Computed values

DFT-HSE06 predicts that Zr₂Si₂TeSe in #99 (-1% biaxial strain parallel to (110)) has a computed bandgap of 0.0 eV.

B3PW91 gives Mg₃Cd₂HgS₆ in #156 a cell volume per atom of 24 Å^3/atom.

DFT-r2SCAN gives PtSiS in Pca21 a theoretical density of 8.645 g/cc, an average nearest-neighbour interatomic distance of 2.268 Å, a lattice parameter a of 5.799 Å, a b of 5.886 Å, a c-axis lattice parameter of 5.745 Å and a mean distance d_avg of the 4 nearest atoms from the Si site of 2.339 Å.

DFT-r2SCAN gives Cu₃Sn₄ in #12 (applied [100]–[010] shear of +2.25%) a wavenumber of the lowest-lying optical phonon at the Brillouin zone centre (negative if imaginary) of 67.07 cm⁻¹.

r2SCAN+D3(BJ)-ATM+SOC gives InGa₂Al₂P₅ in #119 a formation energy per atom of -0.6 eV per atom.

DFT-r2SCAN predicts that ordered W₀.₅Mo₀.₅Pt in #123 has a cell volume per atom of 15 Å^3/atom.

PET-OMAD-S (machine-learned potential) predicts that Ba2AuSi in R3m has a wavenumber of the lowest-lying optical phonon at the Brillouin zone centre (negative if imaginary) of 57.70 cm⁻¹.

DFT-PBEsol gives Cd₂YBiO₆ in #146 (remark: doubtful) an ε(0) of 17.

When Mg2SiO4 (forsterite, Pnma) is measured, the band gap is 7.8 eV. PBEsol+D3(BJ) predicts that ringwoodite (Mg₂SiO₄) has a computed direct gap Eg,dir of 4.916 eV.

DFT-PBEsol predicts that RuFeO₃ in #38 (remark: not the ground state) has a theoretical density of 5.932 g/cc, an average nearest-neighbour interatomic distance of 1.911 Å, a lattice parameter a of 3.151 Å, a b of 3.925 Å, a c-axis lattice parameter of 9.277 Å and a mean distance d_avg of the 6 nearest atoms from the Ru site of 2.014 Å.

In experiments on MgZn2O3 (alloy, P63mc), the band gap is 3.99 eV (film, optical transmission). mBJ predicts that MgZn₂O₃ in #139 (at p = 6 GPa) has a computed bandgap of 3.6 eV.

DFT-r2SCAN gives CuAg in #141 a formation energy per atom of 0.1 eV per atom.

SevenNet-l3i5 (machine-learned potential) predicts that TiZnGe in #187 has a bulk elastic modulus of 116 GPa.

As measured, unstrained NiGe (Pnma) has a volume of 13.40 Å³/atom (diffraction). DFT-PBEsol predicts that orthorhombic NiGe (uniaxial strain ε = +1.5% along [010]) has a cell volume per atom of 13 Å^3/atom.

MACE-MPA-0 (machine-learned potential) predicts that ordered InP₀.₄As₀.₆ in #119 has a formation energy per atom of -0.2 eV per atom.

DFT-r2SCAN gives ordered Mg₀.₂₅Cd₀.₇₅Te in #215 a cell volume per atom of 35 Å^3/atom.

vdW-DF2 gives BaAgGa₃ in #119 a near-Fermi-level density of states (DOS, window half-width ≈ 0.2 eV) of 0.548 states/eV per atom.

rVV10 gives HfSnSe₄ in #8 a cell volume per atom of 27 Å^3/atom.

As measured, MgSiO3 (enstatite, Pbca) has a Debye temperature of 731 K (298 K, from elastic constants, from room-temperature elastic moduli). DFT-r2SCAN predicts that LiNbO3-type MgSiO₃ has a Debye temperature ΘD from the average sound velocity of 1023 K.

DFT-HSE06 gives Ge5Si3 in Cm (-1% biaxial strain in the (010) plane) a wavenumber of the lowest-lying optical phonon at the Brillouin zone centre (negative if imaginary) of 75.11 cm⁻¹.

DFT-r2SCAN gives CuAgGeSeTe₂ in #4 a cell volume per atom of 27 Å^3/atom.

DFT-HSE06 predicts that CdTiBr₆ in #148 has a wavenumber of the lowest-lying optical phonon at the Brillouin zone centre (negative if imaginary) of 24.90 cm⁻¹.

PET-OMAD-S (machine-learned potential) gives CsCl-type RuSi in Pm-3m a cell volume per atom of 12 Å^3/atom.

DD-r2SCANH predicts that Rb6Au2IBr3 in C2 has a computed bandgap of 5.2 eV.